DFT results

| Formula | Symmetry | System | Method | Remark | Ionization potential [eV] | observed |
|---|---|---|---|---|---|---|
| rutile TiO2 | No. 136 | (001) surface, 7.4 Å film | PBE+U | - | 5.6 | ionisation energy = 7.36 eV (single crystal, (001) face, photoelectron spectroscopy) |
| GaAlO3 | R-3 | (0001) surface, 13.4 Å film | PBE | - | 6.5 | - |
| HfGeO4 | Cmmm | (100) surface, 13.1 Å film | PBE | - | 7.9 | - |
| Pb3Sn2SeTe4 | No. 107 | (100) surface, 4.5 Å film | r2SCAN | - | 4.7 | - |
| beta-Mg2Si | - | (110) surface, 9.0 Å film | HSE06 | - | 4.1 | - |
| alpha-CdSO4 | - | (100) surface, 6.6 Å film | PBE+D3(BJ) | - | 7.4 | - |
| KInS2 | No. 122 | (110) surface, 10.1 Å film | PBE | - | 5.3 | - |
| GeBiSbTe4 | No. 11 | sheet, 1 layer | HSE06@PBE | - | 5.2 | - |
| Ge2SeS | - | sheet | SCAN | - | 4.5 | - |
| CaO | - | (001) film, about 14 Å thick, with Sr for the outermost Ca | RPBE | - | 2.8 | - |
| SnS2 | Fd-3m | (001) surface, 5.2 Å film | HSE06@PBE | - | 6.6 | SnS2 (2H polytype, hexagonal layered, P-3m1): ionisation energy = 6.44 eV (single crystal, (001) face, 300 K, XPS valence band and secondary electron cut-off) |
| Sc4S3Se3 | - | sheet | WC | - | 6.5 | - |
| 1T-PtSe2 | No. 164 | sheet, 2 layers | optB88-vdW | - | 5.2 | - |
| Y2ScInN4 | No. 8 | (010) surface, 8.4 Å film | optB88-vdW | - | 3.3 | - |
| GeO2 | - | (001) film, about 7 Å thick, with Hf for the outermost Ge | SCAN | - | 4.1 | - |
| MgGeO3 | No. 12 | (100) surface, 12.4 Å film | r2SCAN | - | 8.3 | - |
| Na3Ag2Cl5 | No. 12 | (100) surface, 22.9 Å film | PBE | - | 6.7 | - |
| wurtzite AlSb | - | (11-20) surface, 6.5 Å film | PBEsol+D3(BJ) | - | 5.2 | AlSb (phase not stated): ionisation energy = 5.22 eV (photothreshold) |
| YScN2 | No. 123 | (110) surface, 11.7 Å film | PW91 | - | 3.2 | - |
| AuAlTe2 | No. 160 | (11-20) surface, 4.5 Å film | vdW-DF-cx | - | 5.3 | - |
| Sc2Ge2S5 | - | sheet | TPSS | - | 6.0 | - |
| ordered MgCl1.5Br0.5 | No. 187 | (11-20) surface, 8.6 Å film | HSE03 | - | 7.4 | - |
| wurtzite CdTe | No. 186 | (10-10) surface, 4.0 Å film | MS2 | - | 5.4 | CdTe (F-43m): ionisation energy = 5.78 eV |
| W2MoS3Se3 | No. 8 | sheet, 2 layers | PBE+D3(BJ) | doubtful | 4.8 | - |